Simulation summary

compound; space group; system; functional; atomic volume [Å3/atom]; experiment
orthorhombic Cu₃O₅Sr₂; Immm, orthorhombic; -; PBEsol; 12.2; -
ZnIrF6; R-3; -; HSE06; 13.2; -
Ta2IrAl3; P63/mmc; at 16 GPa; PBEsol; 14.2; -
Ti2V3Mo; R-3m; -; HSE06; 15.0; -
tetragonal CdCu₂SnTe₄; I4̄2m, tetragonal; (110) in-plane biaxial strain of -2.4%; PBEsol; 28.6; -
rhombohedral I₂KTl; R3̄m, rhombohedral; 2 GPa; PBEsol; 38.0; -
monoclinic Ag₄Cu₁₀NiPt; Pm, monoclinic; +1.5% uniaxial strain parallel to [001]; EAM (force field); 13.6; -
rhombohedral AgGa₂InSc₄; R3̄m, rhombohedral; -; r²SCAN; 20.1; -
tetragonal Al₃Co₄V; P4/mmm, tetragonal; -; HSE06; 11.7; -
monoclinic CaFO; C2/m, monoclinic; -; PBEsol; 12.8; -
tetragonal AuFe₄Nb₅; P4/mmm, tetragonal; -; MACE-MPA-0 (machine-learned potential); 15.2; -
hexagonal B₂PuRu₃; P6/mmm, hexagonal; -; HSE06; 12.9; -
Ni2CuSn; Fm-3m; -2% biaxial strain in the (111) plane; r²SCAN; 12.6; unstrained Ni2CuSn (Fm-3m): volume 13.05 Å³/atom (diffraction)
Zn5In2S8; I-4m2; -0.8% uniaxial strain along [110]; PET-OMat-S+D3(BJ) (machine-learned potential); 21.3; -
cubic CGaTi₃; Pm3̄m, cubic; (001) in-plane biaxial strain of -3%; r2SCAN-L; 13.6; -
double perovskite Ba₂MoNiO₆; Fm3̄m, cubic; -; r2SCAN+rVV10; 12.9; volume 13.03 Å³/atom (diffraction)
orthorhombic Cu₂GeHgSe₃Te; Aem2, orthorhombic; -; PET-MAD-S 1.6 (machine-learned potential); 24.6; -
monoclinic CaGeO₅Ti; C2/c, monoclinic; -; MACE-MPA-0 (machine-learned potential); 12.5; -
tetragonal CsMnO₄Rb₂; I4̄2m, tetragonal; 1 GPa; rMS-RPBEl; 22.9; -
trigonal Hf₂S₇SeSn₂; P3m1, trigonal; -; PET-OMAD-S+D3(BJ) (machine-learned potential); 21.0; -
CuAgGeS3; Cm; -1.5% biaxial strain in the (001) plane; SevenNet-l3i5 (machine-learned potential); 20.5; -
TlBiSTe; R3m; -; HSE06; 31.4; -
trigonal GeO₈Si₂W; P3, trigonal; -; PBEsol; 18.0; -
orthorhombic AlB₆PSb₆; Imm2, orthorhombic; -; r²SCAN; 18.4; -